Formula & Space group & Case & Method & Remark & Result & measured \\
\hline
MgGeSSe & R3m & - & GGA-PBEsol & - & E$_{form}$ -0.82 eV/atom & - \\
Sn$_2$GeSe$_3$ & P-3m1 & [11-20], [0001] shear strain component = +1.5% & r²SCAN & - & energy relative to the unstrained structure 0.946 meV atom⁻¹; shear stress 0.796 GPa & - \\
WReS4 & P-6m2 & - & LDA & - & E$_{form}$ -0.77 eV/atom & - \\
zinc-blende HgSe & F-43m & - & GGA-PBEsol & - & cell volume per atom 28.9 Å³ per atom & volume = 28.07 Å³/atom (diffraction) \\
CrFeCuIn & P4mm & P = 8 GPa & SevenNet-l3i5 (machine-learned potential) & not the ground state & cell volume per atom 13.7 Å³ per atom & - \\
ZnPbCl$_6$ & R-3 & - & WC & doubtful & reciprocal of the direction-averaged inverse hole effective mass 0.920 m₀ & - \\
Ge$_7$Si$_3$ & R3m & -3% (0001) biaxial strain & GGA-PBEsol & - & average in-plane stress (σ$_{xx}$ + σ$_{yy}$)/2 (tensile > 0) -6.266 GPa & - \\
InGaN2 & P4/mmm & - & revPBE & - & K$_0$ 159 GPa & - \\